YSc2AlN4 (space group #119) by r2SCAN meta-GGA => energy relative to the I4/mmm ordering 40.97 meV atom⁻¹
TiPt3SSe7 (space group P3m1) by DFT-LDA => magnetic moment per atom 0.00 μB/atom
Pb5S2SeTe2 (space group #107) by MS2 => me* 1.51 m0
Cu2S (space group #63) by PBEsol+U => K0 53 GPa
ordered CdSe0.5Te0.5 (space group #166), [1-100], [0001] shear strain component = +1.5% by r2SCAN meta-GGA => average nearest-neighbour interatomic distance 2.894 Å, min. Se–1NN distance 2.861 Å, distance from Se to its farthest first-shell neighbor 2.892 Å
Ca2CdSnCl8 (space group #99) by optB88-vdW => mh* (harmonic average over directions) 2.927 m0
rock-salt TiC (space group Fm-3m), +1.5% biaxial strain in the (001) plane by PET-OMat-S (machine-learned potential) => strain energy per atom 7.134 meV atom⁻¹, ⟨σ∥⟩ (tension positive) 7.226 GPa
TaN (space group #194), (11-20) plane strained biaxially by -1% by r2SCAN meta-GGA => lattice parameter along the a axis 2.935 Å, unit cell dimension c 5.588 Å, ρ 15.41 g/cm³, average nearest-neighbour interatomic distance 2.193 Å, min. N–1NN distance 2.193 Å, distance from N to its farthest first-shell neighbor 2.206 Å [experiment: unstrained TaN (P63/mmc): a = 3.048, c = 4.918 Å (diffraction); unstrained TaN (phase not stated): density 14.1 g/cm³ (X-ray density)]
KAgIn2Se4 (space group #82) by DFT (PBE) => me* 0.12 m0
Bi2RuFeO6 (space group #25), (100) plane strained biaxially by +1% by rev-vdW-DF2 (remark: doubtful) => magnetic moment per atom 0.33 μB/atom
RuAl2 (space group I4/mmm) by PET-MAD-S 1.6 (machine-learned potential) => average volume per atom 13.8 A^3/atom
Al2B3N4Sb (space group #8) by DFT (PBEsol) => ρ 4.319 g/cm³, average nearest-neighbour interatomic distance 1.675 Å, lattice parameter along the a axis 8.808 Å, b 2.841 Å, unit cell dimension c 8.520 Å, β angle of the conventional unit cell 107.6 deg